First-principles data

h-GaTe, Ag dopant on a Ga site, 1 out of 16 | sX-LDA | theoretical largest energy gap near the Fermi level: 0.219 eV [experiment: GaTe (P63/mmc): smallest direct gap = 1.45 eV (film, optical transmission)]
HfZr2S3Te3 in P1, P substituting for S (next to 2 Hf and 1 Zr), 1 in 12 | rev-vdW-DF2 | density of states within about 0.4 eV of the Fermi energy: 0.221 states/eV per atom
tetragonal Au₇CuAl₂ in #139, neutral Cu antisite on the Al site, vs. pure elements, 30 atoms/cell | r2SCAN+D3(BJ) | defect formation enthalpy ΔHf: 1.19 eV
orthorhombic Ir₂Ni₅Ga in #69 | PBEsol | a-axis length: 5.148 Å | lattice parameter b: 7.130 Å | unit-cell parameter c: 10.23 Å | ρ_calc: 13.22 g/cm3 | nearest-neighbor distance averaged over all atoms: 2.512 Å | shortest interatomic contact: 2.496 Å
VRuNiGa in I-4m2, Mn substituting for Ni, 1 in 8 | rev-vdW-DF2 (remark: doubtful: it includes the strain energy of another functional's geometry) | substitution energy: 0.11 eV
tetragonal Ca₂MgPd₄Sb₃ in #115, neutral Ca antisite on the Sb site (5-fold site), supercell of 30 atoms | r2SCAN | density of states within about 0.4 eV of the Fermi energy: 0.384 states/eV per atom
hexagonal Ti₆CoSb₂ in #189 | MS1 | density of states within about 0.4 eV of the Fermi energy: 0.957 states/eV per atom
monoclinic Ag₄Ge₂S₄TeSe in #8 | CAM-B3LYP (remark: doubtful: it includes the strain energy of another functional's geometry) | formation energy referenced to the Cmc21 phases of Ag₂GeS₂Se and Ag₂GeS₂Te: 3.977 meV per atom
monoclinic La₄PdPS₂ in #10 | HISS | theoretical VBM–CBM gap: 0.00 eV
monoclinic Zr₃PtRhPdAlIn₂ in #6 | LDA (remark: doubtful: it includes the strain energy of another functional's geometry) | E_f: -0.82 eV atom⁻¹
cubic ZrV₂O₇ in #205, In dopant on a Zr site, 1 out of 4 | TASK | total spin magnetic moment of the cell: 1 μB | largest single-site spin moment (m_max): 0.070 μB
tetragonal CaLaYAg in #99 | HSE06 | theoretical VBM–CBM gap: 0.00 eV
PtPd6Au in P4/mmm, neutral Pd vacancy (next to 4 Au and 8 Pd), 32-atom cell | PBEsol | density of states within about 0.4 eV of the Fermi energy: 1.505 states/eV per atom
tetragonal Al₃AsSb₂ in #119 | HSE06 | theoretical largest energy gap near the Fermi level: 1.659 eV | theoretical energy gap between occupied and unoccupied states: 1.659 eV
trigonal Cd₆S₂SeTe₃ in #156 | B3LYP | theoretical largest energy gap near the Fermi level: 1.194 eV | theoretical energy gap between occupied and unoccupied states: 1.194 eV
tetragonal Hf₂TiInN in #123, neutral O in an interstitial position, vs. pure elements, 30 atoms/cell | MACE-MPA-0+D3(BJ) (machine-learned potential) | defect formation enthalpy ΔHf: -4.00 eV